PBEsol run on Cd2HgTe3 in I-4m2, -2.4% biaxial (001) strain at constant perpendicular cell length finished: energy difference ΔE with respect to the unstrained lattice = 12.45 meV per atom, mean biaxial stress (tension positive) = -2.417 GPa
PBE run on NbMo in Pm-3m (remark: without LO-TO splitting) finished: highest Γ-point phonon frequency = 247 cm^-1
HSEsol run on InAlO3 in I4/mcm finished: calculated band gap = 2.10 eV
PBE run on CdSnO3 in C2/m, -3% biaxial strain parallel to (010) finished: cell volume per atom = 14.0 Å^3/atom
PBEsol run on AlN, freestanding sheet finished: nearest-neighbor distance averaged over all atoms = 1.798 angstrom, thickness d from the bottommost to the topmost atom = 0.000 angstrom, a-axis lattice constant = 3.114 angstrom, average Al-site bond length (3 nearest neighbors) = 1.798 angstrom
PET-OMat-S (machine-learned potential) run on ordered In0.5Sc0.5N in Cm finished: cell volume per atom = 15.3 Å^3/atom
PBEsol run on Fe2Pt in R32 finished: total magnetic moment per atom = 1.89 μB/atom
MACE-MPA-0 (machine-learned potential) run on Sn5Si9 in Imm2 finished: compression modulus = 70 GPa
PBE run on BiSbS3, freestanding sheet finished: calculated direct gap E_g,dir = 1.325 eV
PET-OMat-S (machine-learned potential) run on Mg2TlAlCl8 in Cmmm, under 2 GPa pressure finished: cell volume per atom = 24.1 Å^3/atom
PBE run on KO3Br in R3m finished: a-axis lattice constant = 6.049 angstrom, c-axis lattice parameter = 8.788 angstrom, mass per unit volume = 2.988 g/cm³, nearest-neighbor distance averaged over all atoms = 1.930 angstrom, min. Br–1NN distance = 1.691 angstrom, longest Br bond length in the first coordination shell = 1.691 angstrom; vs experiment: a = 6.01, c = 8.162 Å (295 K, powder X-ray diffraction), density = 3.3 g/cm³
PET-MAD-S 1.6 (machine-learned potential) run on LaYP2 in P4/mmm finished: C44 = 41.10 GPa, isotropic Poisson ratio (VRH) = 0.218, v_L (polycrystal) = 5.617 km/s, polycrystalline shear wave velocity = 3.374 km/s, Debye temperature derived from elastic moduli = 377.9 K
PBEsol run on GeBi2SeTe3 in Imm2 finished: cell volume per atom = 31.6 Å^3/atom
PBEsol run on Cr3FeO6 in R3, -1% biaxial strain parallel to (0001) finished: total magnetic moment per atom = 0.20 μB/atom
rigid-ion Morse (force field) run on MgZnSc4O8 in F-43m, under uniaxial strain of +2.4% in the [001] direction finished: cell volume per atom = 12.0 Å^3/atom
r2SCANh run on CoF2 in P42/mnm finished: calculated band gap = 3.69 eV
PET-OMAD-S (machine-learned potential) run on Hg3SeTe2 in P-3m1 (remark: without LO-TO splitting) finished: highest Γ-point phonon frequency = 114 cm^-1
PBE run on Pb6SeS2Te3 in P31m finished: orientationally averaged effective hole mass (harmonic average) = 0.634 m0
PBE run on cubic HfO2 in Fm-3m finished: calculated direct gap E_g,dir = 3.759 eV; vs experiment: HfO2 (monoclinic, P21/c): smallest direct gap = 5.61 eV (powder, 300 K, diffuse reflectance)
PBE run on Sc2V2GeSi in P4mm finished: N(E) within ~0.2 eV of E_F = 0.893 states/eV per atom, near-E_F spin polarization = 6.13 %, maximum local spin moment = 0.201 Bohr magnetons
PBEsol run on V2O2Se in I41md finished: mass per unit volume = 4.934 g/cm³, nearest-neighbor distance averaged over all atoms = 1.977 angstrom, a-axis lattice constant = 5.650 angstrom, c-axis lattice parameter = 8.976 angstrom, average Se-site bond length (2 nearest neighbors) = 2.397 angstrom
GLLB-SC run on LiC in Immm, +2% biaxial strain in the (001) plane (remark: doubtful) finished: electron effective mass = 0.80 m0
PBE run on ordered Sn0.5Ge0.5Pb2 in P3m1 finished: N(E) within ~0.2 eV of E_F = 0.232 states/eV per atom
HSE06@PBE run on AlGa3P4 in P-43m, +3% biaxial strain in the (001) plane, other dimensions held finished: calculated band gap = 2.08 eV